Computed values

Task: estimate the HSE06@PBE result for zinc-blende MgSe.
Answer: calculated minimum direct band gap 3.562 eV
In experiments on it, the band gap is 4.05 eV (zinc blende, 300 K).

Q: What does GW (G0W0@PBE) give for hexagonal LiO (space group P63/mmc) (at 3 GPa)?
A: The calculated minimum direct band gap is 5.396 eV.
When LiO (P63/mmc) at ambient pressure is measured, the optical gap is 3.0 eV (powder, 295 K, UV/Vis diffuse reflectance).

Q: What does PBEsol give for SrMg2Sb2 (space group P-3m1, no. 164) (-1% (0001) biaxial strain)?
A: The calculated minimum direct band gap is 1.653 eV.

Task: estimate the GW (G0W0@PBEsol) result for cubic SrCl2.
Answer: calculated minimum direct band gap 8.044 eV
In experiments on SrCl2 (Fm-3m), the band gap is 7.5 eV.

Q: What does LDA give for B1 LiBr (at a pressure of 10 GPa)?
A: The calculated minimum direct band gap is 5.878 eV.
Measurements on LiBr (Fm-3m) at ambient pressure find an optical gap of 7.2 eV (lowest absorption peak).

Q: What does mBJ give for RbYS2 (space group R-3m, no. 166)?
A: The calculated minimum direct band gap is 3.920 eV.

Q: What does GW (G0W0@PBE) give for tetragonal TlInSe2 (space group I4/mcm, no. 140)?
A: The calculated minimum direct band gap is 1.354 eV.
In the lab, it shows a smallest direct gap of 1.36 eV (TlSe type, single crystal, forbidden direct transition, extrapolated to zero pressure, optical absorption).

Q: What does PBE give for B1 BaS?
A: The calculated minimum direct band gap is 2.303 eV.
Experiment gives it a smallest direct gap of 3.94 eV (NaCl structure, 2 K, at X).

Q: What does HSEsol give for wurtzite CdS?
A: The calculated minimum direct band gap is 2.127 eV.
Measurements on it find a band gap of 2.5 eV (wurtzite, bulk).

Q: What does HSE06 give for c-BP (ε_[111] = -1%, uniaxial)?
A: The calculated minimum direct band gap is 4.271 eV.
When BP (F-43m) is measured, the smallest direct gap is 4.25 eV (film, photo- and electroreflectance).

Task: estimate the PBEsol result for ordered Sc0.5Al0.5N (space group P-4m2, no. 115).
Answer: calculated minimum direct band gap 2.860 eV

Q: What does HSE06 give for ZnSiN2 (space group P3m1, no. 156) (+2% (10-10) biaxial strain)?
A: The calculated minimum direct band gap is 1.811 eV.